Computed values

Er2CdS4 [Fd-3m]
functional: B3LYP
remark: 4f levels left out
calculated bandgap: 2.5 eV
lab value: band gap = 1.8 eV (spinel)

marcasite-type chromium diantimonide
functional: PBE+U
cell volume per atom: 25 Å³ per atom
lab value: volume = 22.59 Å³/atom (diffraction)

orthorhombic Mn3B4 [Immm, orthorhombic]
functional: vdW-DF3-opt2
unit-cell parameter a: 2.941 Å
lattice parameter b: 2.963 Å
cell length c: 12.596 Å
lab value: a = 2.96, b = 3.032, c = 12.86 Å (diffraction, on the paper's own axes)

hexagonal vanadium diboride
functional: r²SCAN0
net magnetic moment μ: 0.0 Bohr magnetons per atom